huanzalaite (MgWO₄) was studied in BLYP (remark: without LO-TO splitting), where its highest phonon wavenumber at q = 0 (without LO–TO splitting) equals 866 cm^-1. Experiment gives it a highest zone-centre phonon of 916.8 cm⁻¹ (wolframite, highest Raman-active mode (Ag); infrared modes not listed, Raman spectroscopy).

Within HSE06+D3, BiMg₂VO₆ (Pnma) is found to have a calculated smallest direct gap of 4.65 eV.

Within optB88-vdW, perovskite RbCoF₃ is found to have an average volume per atom of 14.1 Å3/atom.

KSbSe₂ (P-1) was studied in r2SCANh, where its calculated electronic band gap equals 2.24 eV.

Tl₂Hg₃Te₄ (C2/c) was studied in r2SCAN+D3, where its average volume per atom equals 32.5 Å3/atom. When Tl2Hg3Te4 (C2/c) is measured, the volume is 31.42 Å³/atom (293 K, diffraction).

Within r2SCANh, Mg₄Nb₂O₉ (P-3c1) is found to have a calculated electronic band gap of 5.08 eV.

cubic TlMnCl₃ was studied in rVV10, where its length of lattice vector a equals 4.995 Å. When it is measured, a = 5.02 Å (G0, cubic perovskite, 330 K).

CsDyZnTe3 (Cmcm) (on the r2SCAN+rVV10 structure) was studied in r2SCANh (remark: 4f levels left out), where its calculated electronic band gap equals 2.21 eV. In the lab, it shows a band gap of 2.12 eV (approximate value).

Within optB86b-vdW, K₂Si₄O₉ (P6₃/m) is found to have a heat of formation of -2.77 eV per atom. When K2Si4O9 (triclinic, P-1) is measured, the formation enthalpy is -4315.8 kJ/mol, or -2.982 eV/atom (298 K).

Within PBE+D3, CrAs (Pnma) (remark: in its own antiferromagnetic order) is found to have a net spin moment of 0.00 μB per atom. Measurements on CrAs (zincblende, F-43m) find a saturation moment per atom of 1.5 μB (film, 300 K, epitaxial on GaAs(001), field in plane, SQUID magnetometry).

Within G₀W₀@r2SCAN, Sr₂Si₅N₈ (Pmn2₁) (r2SCAN-optimized structure) is found to have a calculated smallest direct gap of 5.10 eV. Experimentally, Sr2Si5N8 (Pmn21) has an optical gap of 4.4 eV (approximate, reflection spectrum).

Within revTPSS, IrO2 (P42/mnm) is found to have a length of lattice vector a of 4.496 Å and a lattice parameter c of 3.173 Å. Experimentally, it has a = 4.49, c = 3.14 Å (rutile).

hcp Tm (P6₃/mmc) was studied in PBE, where its average volume per atom equals 30.4 Å3/atom. In the lab, it shows a volume of 30.27 Å³/atom (diffraction).

Within LDA, CdCl2-type NiI₂ is found to have a heat of formation of -0.08 eV per atom. When it is measured, the formation enthalpy is -22.4 kcal/mol (298 K).

Within r2SCAN+D4, Ca₄GdO(BO₃)₃ (Cm) is found to have a length of lattice vector a of 8.056 Å, a cell length b of 15.953 Å, a lattice parameter c of 3.544 Å and a unit cell parameter beta of 101.28 degrees. Experimentally, Ca4GdO(BO3)3 (Cm) has a = 8.105, b = 16.032, c = 3.56 Å (295 K, powder XRD, on the paper's own axes).

Within r2SCANh, CoPt₃ (Pm-3m) is found to have an average volume per atom of 14.5 Å3/atom. Experiment gives it a volume of 14.06 Å³/atom (diffraction).